At the r2SCAN+rVV10 level, PrThSbS in P6_3mc shows a bulk modulus B0 of 87 GPa.
According to r2SCAN+U, Pb8BeMn8O11(BO3)7 in P1 has a bulk modulus B0 of 67 GPa.
At the r2SCAN+rVV10 level, Mg2CdAs2 in Pm shows a bulk modulus B0 of 59 GPa.
At the r2SCAN meta-GGA level, Ca3Ni7B2 in R-3m shows a bulk modulus B0 of 114 GPa.
According to r2SCAN+rVV10, PbHg2Cl6 in P-31m has a bulk modulus B0 of 39 GPa.
According to DFT (PBE), ErIr4B4 in P2/c has a bulk modulus B0 of 236 GPa.
According to r2SCAN meta-GGA, EuTa4C3N2 in R-3m has a bulk modulus B0 of 277 GPa.
At the r2SCAN meta-GGA level, CeCoSi2 in Cmcm shows a bulk modulus B0 of 133 GPa.
According to r2SCAN meta-GGA, Sr2MgH6 in P-3m1 (non-spin-polarized) has a bulk modulus B0 of 47 GPa.
At the r2SCAN meta-GGA level, LaNiGa2 in Cmmm shows a bulk modulus B0 of 91 GPa.
At the r2SCAN+rVV10 level, Cs3Rb4K2As3 in P-3m1 shows a bulk modulus B0 of 17 GPa.
At the DFT (PBE) level, Lu3Ir7B2 in R-3m (non-spin-polarized) shows a bulk modulus B0 of 219 GPa.
In experiments on MgS (Fm-3m), the bulk modulus is 78.9 GPa. According to r2SCAN meta-GGA, MgS in P6_3/mmc has a bulk modulus B0 of 64 GPa.
Experiment gives Sb2O3 (orthorhombic beta (valentinite), Pccn) a bulk modulus of 40 GPa (powder, 300 K, synchrotron XRD in diamond anvil cell). According to r2SCAN+rVV10, Sb2O3 in Pccn (non-spin-polarized) has a bulk modulus B0 of 33 GPa.
According to r2SCAN meta-GGA, SrLuNi8B2 in P6/mmm has a bulk modulus B0 of 155 GPa.
According to r2SCAN meta-GGA, Ti2ReTc in Fm-3m has a bulk modulus B0 of 230 GPa.
According to r2SCAN meta-GGA, antiperovskite Ni3CuN has a bulk modulus B0 of 220 GPa.
According to r2SCAN meta-GGA, Ba4Mo13O14N7 in R-3m has a bulk modulus B0 of 207 GPa.
At the r2SCAN meta-GGA level, LaIrSi2 in Cmcm shows a bulk modulus B0 of 128 GPa.
According to r2SCAN+rVV10, MgCN2 in R-3m (non-spin-polarized) has a bulk modulus B0 of 109 GPa.
According to r2SCAN+rVV10, Au2O3 in Fdd2 has a bulk modulus B0 of 113 GPa.
According to r2SCAN meta-GGA, Cs2KRhF6 in Fm-3m has a bulk modulus B0 of 41 GPa.
At the r2SCAN+rVV10 level, CuTh2Te6 in Pm shows a bulk modulus B0 of 55 GPa.
According to DFT (PBE), Gd2OsB6 in Pmma has a bulk modulus B0 of 201 GPa.